DFT-r2SCAN run on W₄MnFeB₄ (P4/mbm) finished: largest atomic moment = 2.46 μB, magnetisation = 0.01 T, size of the spin polarisation at Fermi level = 1 %, lead of parallel spins over the best other order = -74.2 meV per magnetic atom
DFT-r2SCAN run on K2AgP (Cmcm) finished: electronic permittivity by r2SCAN = 5.96
rev-vdW-DF2 run on rubidium oxide (R3̄m) finished: exfoliation energy = 7.2 meV/Å²
DFT-r2SCAN run on SrMn2Ge2 (I4/mmm) finished: largest atomic moment = 3.80 μB, magnetisation = 0.00 T, size of the spin polarisation at Fermi level = 0.0 %, lead of parallel spins over the best other order = -166 meV per magnetic atom
r2SCAN+rVV10 run on PtBrCl (P-1) finished: net magnetic moment = 0.0 μB/atom
DFT-PBE run on Mn3Fe2CoAs3 (Amm2) finished: density = 7.97 g/cm³, energy above competing phases = 8 meV/atom, cohesive energy = 4.13 eV/atom, states at Fermi level = 0.60 per eV per atom
r2SCAN+U run on brannerite-type zinc metavanadate finished: volume = 11 Å³/atom; vs measured: ZnV2O6 (C2): volume = 11.07 Å³/atom (diffraction)
DFT-r2SCAN run on TiGeO₄ (I4₁md) finished: computed band gap = 1.9 eV
r2SCAN+rVV10 run on BaSn₂O₂(OH)₂ (P2₁/m) finished: shear modulus = 13 GPa, Young's modulus = 35 GPa
DFT-PBE run on NaCrP₂S₆ (P2/c) finished: net magnetic moment = 0.0 μB/atom
DFT-PBE run on Cs₂LiGdI₆ (P6₃mc) finished: computed least direct gap = 1.50 eV
r2SCAN+U run on CsFe(SO₄)₂ (P3̄m1) finished: volume = 16 Å³/atom